Computed values

Q: What does PET-OMat-S (machine-learned potential) give for D024 HfPt3 [P63/mmc]?
A: The atomic volume is 16.3 Å³ per atom.
Measurements on HfPt3 (P63/mmc) find a volume of 15.83 Å³/atom (diffraction).

Q: What does GFN1-xTB (tight binding) give for rock-salt TiC [Fm-3m]?
A: The B0 is 273 GPa.
As measured, it has a bulk modulus of 242 GPa (rock-salt).

Q: What does DFT-PBEsol give for AlLuO3 [P3m1]?
A: The volumetric mass density is 7.277 g/cm³, the mean nearest-neighbor separation is 1.932 Å, the cell parameter a is 3.240 Å, the c lattice constant is 6.273 Å and the mean bond length between the Al site and its 7 nearest neighbours is 2.328 Å.
In experiments on AlLuO3 (perovskite, Pnma), the density is 8.34 g/cm³ (single crystal).

Task: estimate the DFT-PBEsol result for B1 VC (+0.8% biaxial strain in the (001) plane).
Answer: lowest optical-branch frequency at the BZ center (negative for an imaginary mode) 542.4 cm^-1

Q: What does TPSS give for Cd2Zn3Se3Te2 [#160] (remark: doubtful: the gap is so narrow that the bands may be inverted)?
A: The hole effective mass mh* harmonically averaged over directions is 0.210 m_e.

Task: estimate the DFT-PBEsol result for Ba2LaPO6 [Fm-3m] (remark: without LO-TO splitting).
Answer: highest optical phonon frequency at Γ 754 cm^-1

Q: What does rigid-ion Morse (force field) give for ilmenite NiTiO3 [R-3] (+2.4% uniaxial strain along [1-100])?
A: The strain energy is 4.625 meV/atom and the uniaxial stress σ (positive in tension) is 5.848 GPa.

Q: What does DFT-PBE give for Al2SbAs [#160]?
A: The cell parameter a is 4.230 Å, the c lattice constant is 20.77 Å, the volumetric mass density is 3.879 g/cm³, the mean nearest-neighbor separation is 2.542 Å, the minimum distance from Al to its nearest neighbors is 2.488 Å and the longest Al–neighbour distance in the first coordination sphere is 2.689 Å.

Task: estimate the DFT-PBEsol result for MgCd3Zn4O8 [P3m1] (-2% biaxial strain in the (0001) plane).
Answer: strain energy 5.496 meV/atom and average in-plane stress (tensile positive) -3.178 GPa

Q: What does r2SCAN+D3(BJ) give for Ga2AsN3 [#146] (remark: doubtful: it includes the strain energy of another functional's geometry)?
A: The ΔEf is 0.09 eV/atom.

Q: What does DFT (LDA) give for InScN2 [#156] (P3m1 order with 38% unlike pairs)?
A: The volumetric mass density is 5.459 g/cm³, the mean nearest-neighbor separation is 2.090 Å, the cell parameter a is 3.519 Å and the c lattice constant is 21.31 Å.

Q: What does PBE+U give for Sr3LaCr2O8 [#38]?
A: The atomic volume is 13.5 Å³ per atom.